Computed values

- FeCuPdNi in Pmm2: MACE-MPA-0 (machine-learned potential) (remark: without LO-TO splitting) highest phonon wavenumber at q = 0 (without LO–TO splitting) 239 cm-1
- ZrRu₃C in Pm3̄m: optB86b-vdW (remark: without LO-TO splitting) highest phonon wavenumber at q = 0 (without LO–TO splitting) 546 cm-1
- FeSi-type cobalt monosilicide: SevenNet-l3i5 (machine-learned potential) (remark: without LO-TO splitting) highest phonon wavenumber at q = 0 (without LO–TO splitting) 409 cm-1 [measured: highest zone-centre phonon = 423.4 cm⁻¹ (B20 cubic, single crystal, 40 K, inelastic neutron scattering)]
- TiSiC₂ in P6₃mc, +1.5% biaxial strain in the (0001) plane: PET-MAD-S 1.6 (machine-learned potential) (remark: without LO-TO splitting) highest phonon wavenumber at q = 0 (without LO–TO splitting) 814 cm-1
- PbGe7 in Pmm2: GGA-PBE (remark: without LO-TO splitting) highest phonon wavenumber at q = 0 (without LO–TO splitting) 261 cm-1
- SC16 gallium monoarsenide in Pa3̄: PET-OMat-S (machine-learned potential) (remark: without LO-TO splitting) highest phonon wavenumber at q = 0 (without LO–TO splitting) 235 cm-1 [measured: GaAs (F-43m): highest zone-centre phonon = 268.2 cm⁻¹ (far-infrared ellipsometry)]
- ordered Mo₀.₅W₀.₅Co₂ in F4̄3m: PET-OMat-S (machine-learned potential) (remark: without LO-TO splitting) highest phonon wavenumber at q = 0 (without LO–TO splitting) 394 cm-1
- Cs₃BrI₂ in P4/mmm, +1.5% biaxial strain in the (001) plane: GGA-PBEsol (remark: without LO-TO splitting) highest phonon wavenumber at q = 0 (without LO–TO splitting) 85 cm-1
- HgZn3S3Se in P3m1: PET-OMat-S (machine-learned potential) (remark: without LO-TO splitting) highest phonon wavenumber at q = 0 (without LO–TO splitting) 315 cm-1
- Al3As2Sb in Imm2, -1% biaxial strain in the (001) plane: GGA-PBEsol (remark: without LO-TO splitting) highest phonon wavenumber at q = 0 (without LO–TO splitting) 355 cm-1
- Sr₂RuNbO₆ in C2/m: MACE-MPA-0 (machine-learned potential) (remark: without LO-TO splitting) highest phonon wavenumber at q = 0 (without LO–TO splitting) 680 cm-1
- B1 yttrium monobismuthide: GGA-PBEsol (remark: without LO-TO splitting) highest phonon wavenumber at q = 0 (without LO–TO splitting) 147 cm-1
- cubic potassium metatantalate, +2.4% biaxial strain in the (111) plane, other dimensions held: GGA-PBE (remark: without LO-TO splitting) highest phonon wavenumber at q = 0 (without LO–TO splitting) 467 cm-1 [measured: unstrained KTaO3 (cubic perovskite, Pm-3m): highest zone-centre phonon = 838 cm⁻¹ (232 K, infrared reflectance)]
- ordered W₀.₃₇₅Mo₀.₆₂₅ in C2/m: EAM (force field) (remark: without LO-TO splitting) highest phonon wavenumber at q = 0 (without LO–TO splitting) 274 cm-1
- ordered TlCl₀.₅Br₀.₅ in P4mm: LDA (remark: without LO-TO splitting) highest phonon wavenumber at q = 0 (without LO–TO splitting) 178 cm-1
- HfN (hafnium(III) nitride) in Fm3̄m, on the lattice of NbN: GGA-PBE (remark: without LO-TO splitting) highest phonon wavenumber at q = 0 (without LO–TO splitting) 541 cm-1